DFT results

1. tetragonal CaFe<sub>2</sub>Si<sub>2</sub> in I4/mmm, tetragonal, uniaxial strain ε = +1% along [100]: HSE12 computed band gap E<sub>g</sub> 0.0 eV
2. monoclinic H<sub>4</sub>SnP<sub>2</sub>F<sub>2</sub> in C2/m, monoclinic: HSE06+D3(BJ) computed band gap E<sub>g</sub> 2.2 eV
3. LaAlTe2 in Pm, -3.6% uniaxial strain along [001], other dimensions held: MN15-L computed band gap E<sub>g</sub> 0.6 eV
4. tetragonal HfFeNiSi<sub>2</sub> in I-4m2, tetragonal, uniaxial strain ε = -2.4% along [001]: HSE06 computed band gap E<sub>g</sub> 0.0 eV
5. ZnTe in F-43m: HSE06 computed band gap E<sub>g</sub> 2.2 eV [measured: band gap = 2.26 eV (298 K)]
6. Ga3AlP3N in Pmm2: r2SCAN computed band gap E<sub>g</sub> 0.3 eV
7. tetragonal MgNi<sub>2</sub>Ga in P4/mmm, tetragonal: r2SCAN computed band gap E<sub>g</sub> 0.0 eV
8. monoclinic Cs<sub>2</sub>RbKF<sub>4</sub> in P2/m, monoclinic: HSE06 computed band gap E<sub>g</sub> 7.5 eV
9. MgB2C2 in Pnnm, at 15 GPa: HSE06 computed band gap E<sub>g</sub> 1.7 eV
10. delafossite AgAlO<sub>2</sub> in R-3m, rhombohedral: QSGW computed band gap E<sub>g</sub> 3.6 eV [measured: band gap = 3.2 eV (3-layer polytype, powder, diffuse reflectance)]
11. monoclinic Hg<sub>2</sub>Ge<sub>2</sub>P<sub>3</sub>Sb in C2, monoclinic: HSE06 computed band gap E<sub>g</sub> 0.3 eV
12. Co5Pd in P-3m1, at 15 GPa: LAK computed band gap E<sub>g</sub> 0.0 eV
13. BeO in P42/mnm, -0.5% uniaxial strain along [001]: HSE06 computed band gap E<sub>g</sub> 9.1 eV [measured: unstrained BeO (wurtzite, P63mc): band gap = 10.6 eV]
14. trigonal RbNiPF<sub>6</sub> in P3, trigonal: HSE06 computed band gap E<sub>g</sub> 5.4 eV
15. monoclinic YScCu<sub>2</sub>Te<sub>4</sub> in P2/m, monoclinic: PBEsol+SOC computed band gap E<sub>g</sub> 0.0 eV
16. AgCd2TlSe4 in I-42m: sX-LDA computed band gap E<sub>g</sub> 0.7 eV
17. monoclinic CuAlSeS in Pm, monoclinic: HSE06 computed band gap E<sub>g</sub> 3.8 eV
18. monoclinic BaSr<sub>2</sub>NiO<sub>4</sub> in C2/c, monoclinic: PBEsol computed band gap E<sub>g</sub> 0.6 eV
19. Ga2B2NAs3 in Cm: r2SCAN-L computed band gap E<sub>g</sub> 0.0 eV
20. LiBeP in P4/nmm, +0.75% uniaxial strain along [001]: GW (G0W0 from PBE) computed band gap E<sub>g</sub> 2.0 eV
21. hexagonal ScSi<sub>2</sub> in P6/mmm, hexagonal: HSE06 computed band gap E<sub>g</sub> 0.0 eV
22. trigonal Sc<sub>2</sub>Te in P-3m1, trigonal: revTPSS computed band gap E<sub>g</sub> 0.0 eV
23. ReO3-type CaHfF<sub>6</sub>: DD-r2SCANH computed band gap E<sub>g</sub> 13.7 eV
24. cubic Y<sub>3</sub>ScO in Pm-3m, cubic: HISS computed band gap E<sub>g</sub> 0.0 eV